Computed values

With r2SCAN+D3(BJ), we obtain for Ba2CdTeS6 (I4/m) (remark: doubtful: it relaxed to a cell whose proportions differ from the given one's by over 8%) a volume per atom of 25.2 Å3/atom.
With GGA-PBE, we obtain for intermetallic MnFe₃Ni₄ (I4/mmm, #139) a volume per atom of 11.5 Å3/atom.
Calculations on magnesium tantalum niobium oxide (MgTaNbO₆) (P4̄2₁m, #113) (uniaxially strained by -0.8% along [001]) with MACE-MPA-0 (machine-learned potential) yield a volume per atom of 11.8 Å3/atom.
With PET-MAD-S 1.6 (machine-learned potential), we obtain for lead tin titanium oxide (Pb₂SnTiO₆) (I4/m, #87) (-1% (100) biaxial strain) a volume per atom of 12.7 Å3/atom.
Calculations on antiperovskite Ni₃GaC with SevenNet-l3i5 (machine-learned potential) yield a volume per atom of 10.7 Å3/atom.
Calculations on 4H-SiC (-1.5% (0001) biaxial strain) with LDA yield a volume per atom of 9.9 Å3/atom. Measurements on unstrained SiC (R3m) find a volume of 10.36 Å³/atom (diffraction).
With MACE-MPA-0 (machine-learned potential), we obtain for Ba2YCu5S6 (C2/m) (-0.75% biaxial strain in the (100) plane) a volume per atom of 20.5 Å3/atom.
Calculations on K2TeOF4 (Cmcm) with GGA-PBEsol yield a volume per atom of 17.9 Å3/atom. In the lab, K2TeOF4 (Cmcm) shows a volume of 17.95 Å³/atom (diffraction).
Calculations on hafnium zirconium nitride (HfZr₃N₄) (C2/m, #12) (uniaxially strained by +1.2% along [100]) with PET-OMat-S (machine-learned potential) yield a volume per atom of 12.1 Å3/atom.
With GGA-PBE, we obtain for rhombohedral GeTe (uniaxially strained by +2.4% along [0001]) a volume per atom of 29.4 Å3/atom. In the lab, unstrained GeTe (Fm-3m) shows a volume of 27.16 Å³/atom (diffraction).
With PET-MAD-S 1.6 (machine-learned potential), we obtain for cadmium mercury sulfide (CdHgS₂) (P3m1, #156) (uniaxially strained by -1% along [0001]) a volume per atom of 25.7 Å3/atom.
Calculations on TiSiTe₂ (Pmm2, #25) with rev-vdW-DF2 yield a volume per atom of 25.0 Å3/atom.